DFT results

* LuIn₂Bi₂As (space group P6̄m2, #187), at 0.5 GPa: PET-MAD-S 1.6 (machine-learned potential) volume per atom 35.4 Å³/atom
* Pd₆GeSi₂ (space group P6̄2m, #189), ε_[112̄0] = +1%, uniaxial: PBEsol volume per atom 14.2 Å³/atom
* RbBaMnO₃ (space group Cmce, #64): PBE+U volume per atom 19.2 Å³/atom
* MoSi2-type Hf2Cu (space group I4/mmm), +1.2% uniaxial strain along [001]: PET-MAD-S 1.6 (machine-learned potential) volume per atom 18.4 Å³/atom [measured: unstrained Hf2Cu (I4/mmm): volume 18.64 Å³/atom (diffraction)]
* ordered PbS₀.₅Te₀.₅ (space group P4/mmm, #123): SCAN volume per atom 30.6 Å³/atom
* ordered Sn₀.₅Si₀.₁₂₅Ge₀.₃₇₅ (space group Cm, #8): PET-OMAD-S (machine-learned potential) volume per atom 28.1 Å³/atom
* Sr₂HfZrO₆ (space group I4/m, #87): LDA volume per atom 13.2 Å³/atom
* In₂NP (space group Pmc2₁, #26), ε_[100] = -2%, uniaxial: SevenNet-l3i5+D3(BJ) (machine-learned potential) volume per atom 19.8 Å³/atom
* beta-Si₃N₄, at 2 GPa: PBE volume per atom 10.5 Å³/atom [measured: Si3N4 (P63/m) at ambient pressure: volume 10.39 Å³/atom (150 K, diffraction)]
* EuCdZnP₂ (space group P3m1, #156), -1.5% (112̄0) biaxial strain: MACE-MPA-0 (machine-learned potential) volume per atom 21.3 Å³/atom
* ZrSi₃O₈ (space group P3, #143), ε_[0001] = +0.8%, uniaxial: r2SCAN volume per atom 18.5 Å³/atom
* NbPBr (space group P-6m2): PBE+D3(BJ) volume per atom 19.7 Å³/atom
* Rb₂Zn₃GeAs₄ (space group C222, #21): PBE volume per atom 25.8 Å³/atom
* KF (space group Fm3̄m, #225), ε_[111] = +1.5%, uniaxial: LDA volume per atom 17.2 Å³/atom [measured: unstrained KF (Fm-3m): volume 19.11 Å³/atom (diffraction)]
* rock-salt InN (space group Fm-3m): PBE volume per atom 13.0 Å³/atom [measured: InN (P63mc): volume 15.39 Å³/atom (diffraction)]
* C49-TiSi₂, ε_[010] = -2%, uniaxial: MACE-MPA-0 (machine-learned potential) volume per atom 14.1 Å³/atom [measured: unstrained TiSi2 (Fddd): volume 14.14 Å³/atom (diffraction)]
* RuCo₃Si₈ (space group C2/m, #12): GFN1-xTB (tight binding) volume per atom 14.4 Å³/atom
* Al₃As₂Sb (space group P3m1, #156): PET-MAD-S 1.6 (machine-learned potential) volume per atom 25.0 Å³/atom
* VMoN2 (space group P-3m1): WC volume per atom 9.2 Å³/atom
* TiNb₂N₃ (space group I4/mmm, #139), ε_[110] = -2%, uniaxial: PBE volume per atom 10.3 Å³/atom
* rocksalt GeSe (space group Fm3̄m, #225): rev-vdW-DF2 volume per atom 22.4 Å³/atom [measured: GeSe (Pnma): volume 22.91 Å³/atom (diffraction)]
* Hf₂ZrTaO₈ (space group Pmm2, #25): MACE-MPA-0 (machine-learned potential) volume per atom 11.2 Å³/atom
* wurtzite MgSe (space group P6₃mc, #186): MACE-MPA-0+D3(BJ) (machine-learned potential) volume per atom 26.1 Å³/atom
* BaCaHf₂O₆ (space group P4/mmm, #123): MACE-MPA-0 (machine-learned potential) volume per atom 14.3 Å³/atom